Simulation summary

Q: What does v2-sregTM give for the (0001) surface of Fe3Si in P63/mmc (6.1 Å film)?
A: The density of states within about 0.2 eV of the Fermi level is 0.834 states/eV per atom, the spin polarisation near the Fermi level is -26.31 % and the largest spin moment on one atom is 2.227 μB.

Q: What does hybrid DFT (HSE06) give for scandium monogermanide (001) in Pnma (5.4 Å thick film)?
A: The density of states within about 0.2 eV of the Fermi level is 0.672 states/eV per atom.

Q: What does hybrid DFT (HSE06) give for Ga2NiRuLa (100) in P4/nmm (6.5 Å thick film) (remark: doubtful)?
A: The density of states within about 0.2 eV of the Fermi level is 0.372 states/eV per atom.

Q: What does DFT-LDA give for Au2InSb (11-20) in P-6m2 (8.6 Å thick film) (remark: doubtful)?
A: The density of states within about 0.2 eV of the Fermi level is 0.516 states/eV per atom.

Task: estimate the TM result for Pt5Mo (010) in Cmmm (11.8 Å thick film).
Answer: density of states within about 0.2 eV of the Fermi level 1.273 states/eV per atom

Task: estimate the DFT (r2SCAN) result for a (001) film of HfCoAl2 (about 13 Å thick (on the ordered crystal's own axes), with Sn for the outermost Al).
Answer: density of states within about 0.2 eV of the Fermi level 0.649 states/eV per atom

Task: estimate the hybrid DFT (HSE06) result for Sn2Pd2La (010) in C2/m (13.6 Å thick film).
Answer: density of states within about 0.2 eV of the Fermi level 0.421 states/eV per atom

Q: What does DFT (PBEsol) give for LaOsGe3 in I4mm?
A: The density of states within about 0.2 eV of the Fermi level is 0.382 states/eV per atom.

Q: What does DFT (r2SCAN) give for the (001) surface of FeAl in Imma (12.2 Å film)?
A: The density of states within about 0.2 eV of the Fermi level is 0.511 states/eV per atom, the spin polarisation near the Fermi level is -32.92 % and the largest spin moment on one atom is 2.765 μB.

Task: estimate the hybrid DFT (HSE06) result for Co2RhMo (11-20) in P3m1 (8.0 Å thick film).
Answer: density of states within about 0.2 eV of the Fermi level 0.438 states/eV per atom, spin polarisation near the Fermi level 12.02 % and largest spin moment on one atom 2.254 μB

Task: estimate the BEEF-vdW result for Sn4Ni2Ca3 (010) in C2/m (4.6 Å thick film).
Answer: density of states within about 0.2 eV of the Fermi level 0.717 states/eV per atom

Q: What does r²SCAN+SOC give for InAu3Sc4 (11-20) in R-3m (7.2 Å thick film)?
A: The density of states within about 0.2 eV of the Fermi level is 0.741 states/eV per atom.

Task: estimate the DFT (PBEsol) result for B27 iron monoboride (001) (7.9 Å thick film).
Answer: density of states within about 0.2 eV of the Fermi level 0.677 states/eV per atom, spin polarisation near the Fermi level -43.70 % and largest spin moment on one atom 1.848 μB

Q: What does DFT (PBEsol) give for NiCaO3 (11-20) in R-3c (8.0 Å thick film)?
A: The density of states within about 0.2 eV of the Fermi level is 0.833 states/eV per atom.

Task: estimate the vdW-DF3-opt2 result for RhIr2 (101) in I4/mmm (10.5 Å thick film).
Answer: density of states within about 0.2 eV of the Fermi level 1.241 states/eV per atom

Task: estimate the r²SCAN+rVV10 result for Sc4Ge2O (100) in I4/mmm (10.3 Å thick film).
Answer: density of states within about 0.2 eV of the Fermi level 0.898 states/eV per atom

Q: What does DFT (PBEsol) give for Zn2Ag2La in I4/mmm?
A: The density of states within about 0.2 eV of the Fermi level is 0.745 states/eV per atom, the shear modulus (Hill average) is 22.71 GPa, the Young's modulus (Hill average) is 62.66 GPa, the elastic constant C11 is 99.63 GPa, the elastic constant C12 is 70.58 GPa and the elastic constant C13 is 85.36 GPa.

Q: What does hybrid DFT (HSE06) give for Cu7Ag2 (100) in C2/m (15.6 Å thick film)?
A: The density of states within about 0.2 eV of the Fermi level is 0.220 states/eV per atom.

Task: estimate the MS-PBEl result for IrYSi3 (100) in I4mm (4.2 Å thick film).
Answer: density of states within about 0.2 eV of the Fermi level 0.568 states/eV per atom

Q: What does hybrid DFT (HSE06) give for the (100) surface of RbK2PtO4 in I-4m2 (15.8 Å film)?
A: The density of states within about 0.2 eV of the Fermi level is 0.569 states/eV per atom.

Task: estimate the DFT (r2SCAN) result for Ni2Pd3Co2 (11-20) in R3m (3.9 Å thick film).
Answer: density of states within about 0.2 eV of the Fermi level 0.805 states/eV per atom, spin polarisation near the Fermi level -65.64 % and largest spin moment on one atom 2.247 μB

Task: estimate the r²SCAN-L result for Al8Si in I4/mmm (remark: doubtful).
Answer: density of states within about 0.2 eV of the Fermi level 0.418 states/eV per atom

Task: estimate the HSEsol result for Al4ScY3 (110) in P4/mmm (9.9 Å thick film).
Answer: density of states within about 0.2 eV of the Fermi level 0.415 states/eV per atom

Task: estimate the hybrid DFT (HSE06) result for Pt2NbMg (110) in P4/mmm (4.0 Å thick film).
Answer: density of states within about 0.2 eV of the Fermi level 0.567 states/eV per atom

Task: estimate the DFT (r2SCAN) result for Au2CaSr2 (101) in P4/mbm (11.8 Å thick film).
Answer: density of states within about 0.2 eV of the Fermi level 0.645 states/eV per atom

Q: What does MS-B86bl give for AlRuMnTi in F-43m?
A: The density of states within about 0.2 eV of the Fermi level is 0.951 states/eV per atom, the mean Fermi velocity is 1.681 10⁵ m/s, the spin polarisation near the Fermi level is -96.06 % and the largest spin moment on one atom is 2.313 μB.

Q: What does vdW-DF2 give for Ir4La8Ba (110) in C2/m (4.1 Å thick film)?
A: The density of states within about 0.2 eV of the Fermi level is 0.967 states/eV per atom.

Task: estimate the rVV10 result for a two-dimensional crystal of CoMnTe2 in P-4m2 (3-layer).
Answer: density of states within about 0.2 eV of the Fermi level 0.790 states/eV per atom and spin polarisation near the Fermi level -1.45 %

Q: What does hybrid DFT (HSE06) give for AlFe3Sc2 (10-10) in P63/mmc (4.3 Å thick film)?
A: The density of states within about 0.2 eV of the Fermi level is 0.340 states/eV per atom, the spin polarisation near the Fermi level is -20.31 % and the largest spin moment on one atom is 2.678 μB.

Q: What does hybrid DFT (HSE06) give for AlCo2Ta in Fm-3m?
A: The density of states within about 0.2 eV of the Fermi level is 0.144 states/eV per atom, the spin polarisation near the Fermi level is 90.55 % and the largest spin moment on one atom is 1.364 μB.
Experimentally, it has an ordered moment of 0.75 μB (for Co).

Q: What does optB88-vdW give for PdRh2Ru (110) in P4/mmm (3.8 Å thick film)?
A: The density of states within about 0.2 eV of the Fermi level is 2.048 states/eV per atom.

Q: What does DFT (PBEsol) give for Ti6CO2 (001) in Pnnm (4.4 Å thick film)?
A: The density of states within about 0.2 eV of the Fermi level is 0.820 states/eV per atom.